LDA predicts that hexagonal Ru₂CoCu (112̄0) (#187) (6.5 Å thick film) has a density of states N(E) averaged over approximately E_F ± 0.2 eV of 1.425 states/eV per atom, a spin polarisation near the Fermi level of -3.92 % and a maximum local spin moment of 1.581 μB. WC predicts that cubic YPb₃ (#221) (remark: doubtful) has a density of states N(E) averaged over approximately E_F ± 0.4 eV of 0.528 states/eV per atom. r2SCAN+SOC predicts that In incorporated on the Mg sublattice in tetragonal MgZnGaAl₂ (#107) (1 in every 5 substituted) has a substitutional energy of 0.5 eV. HSE06 predicts that Cu incorporated on the Pt sublattice in Cu3Au-type Pt₃Sn (1 in every 24 substituted) has a density of states N(E) averaged over approximately E_F ± 0.4 eV of 0.183 states/eV per atom. r2SCAN predicts that Pd incorporated on the Cu sublattice (site 3 of 3) in orthorhombic Sr₂Cu₄AlGe₃ (#21) (1 in every 12 substituted) has an a of 5.983 Å, a unit-cell edge length b of 5.980 Å, a unit-cell edge length c of 10.32 Å, a doped-site bond distance d_avg, averaged over the 5 nearest neighbours of 2.556 Å and a per-atom volume change ΔV/V_0 of 0.654 %. r2SCAN gives a (112̄0)-oriented film of SrAl₂H₂ (approximately 14 Å thick, with Cl on the outermost H sites) a density of states N(E) averaged over approximately E_F ± 0.2 eV of 0.183 states/eV per atom. HSE06 gives Au substituting for Cu (site 2 of 2) in Cu3Sn (I4/mmm) (1 in 24) a substitutional energy of 0.0 eV. PBEsol predicts that orthorhombic InGa₂Y₂ScN₆ (#38) (remark: doubtful: the cell and its end members may not have kept one structure) has a ΔE_mix vs. Amm2 InGa₂Sc₃N₆ and Amm2 InGa₂Y₃N₆ of -5.449 meV/atom. r2SCAN predicts that monoclinic AgBi₂O₃F (010) (#11) (8.9 Å thick film) has a CBM depth below vacuum of 3.0 eV. BEEF-vdW gives orthorhombic Mn₅Ga₆ (010) (#71) (9.2 Å thick film) a WF of 4.3 eV. SOGGA gives La8Co3Pd (R-3m) a mean atomic volume of 27 Å³ per atom. HSE06 gives Mn substituting for Si in SrSiO3 (Pm-3m) (1 in 8) a theoretical maximum bandgap in the neighbourhood of the Fermi energy of 2.710 eV, a theoretical E_gap (HOMO-LUMO) of 2.710 eV, a net spin magnetic moment per cell of 3 μB and a maximum local spin moment of 2.624 μB. HSE06 gives Pb incorporated on the In sublattice (site 2 of 2) in tetragonal Sc₁₂ZnIn₃ (#123) (1 in every 6 substituted) a density of states N(E) averaged over approximately E_F ± 0.4 eV of 1.173 states/eV per atom. MACE-MPA-0 (machine-learned potential) predicts that a neutral Sb self-interstitial in monoclinic BaMg₂Sb₂ (#15) (40-atom supercell, referenced to the pure elements) has a formation energy of 1.1 eV. PBEsol+DMFT predicts that tetragonal Ag₂AuVS₄ (100) (#121) (5.5 Å thick film) has a largest long-lived d-shell local moment in the paramagnetic state of 0.033 μB and a highest instantaneous on-site magnetic moment of the d electrons of 1.734 μB. PET-OMAD-S (machine-learned potential) gives orthorhombic AlInSb₂ (#38) (remark: doubtful: the cell and its end members may not have kept one structure) a ΔE_mix vs. Cmcm InSb and Cmcm AlSb of 21.69 meV/atom. HSE06 gives ScInO (R-3m) a theoretical VBM–CBM gap of 0.0 eV. PBEsol gives Sb incorporated on the Si sublattice in orthorhombic SrTiSi₂O₇ (#63) (1 in every 8 substituted) a substitutional energy of 6.3 eV. HISS predicts that monoclinic BaAgVTe₃ (100) (#11) (7.8 Å thick film) has a maximum local spin moment of 2.298 μB. Experiment gives undoped Bi4Si3O12 (I-43d) an optical gap of 4.35 eV (single crystal, transmission cut-off wavelength). PBEsol gives H incorporated on the O sublattice in cubic bismuth orthosilicate (#220) (1 in every 24 substituted) a theoretical maximum bandgap in the neighbourhood of the Fermi energy of 2.709 eV and a theoretical E_gap (HOMO-LUMO) of 0.446 eV. PBEsol gives rhombohedral Mn₂AuC (112̄0) (#166) (5.8 Å thick film) a surface energy per unit area of 2.2 J/m2. HSE12 predicts that the neutral He interstitial in triclinic Sc₄ZrO (#2) (36 atoms per supercell) has a density of states N(E) averaged over approximately E_F ± 0.4 eV of 0.604 states/eV per atom. PBEsol gives monoclinic HfTiPd₄O₁₂ (#12) a formation energy per atom of -1.4 eV/atom. r2SCAN predicts that a neutral Al-site vacancy in orthorhombic InAl₂As₃ (#36) (36 atoms per supercell) (remark: doubtful: the moment doesn't fit the electron count, so bands are partly filled on this k-mesh) has a net spin magnetic moment per cell of 1.222 μB and a maximum local spin moment of 0.340 μB.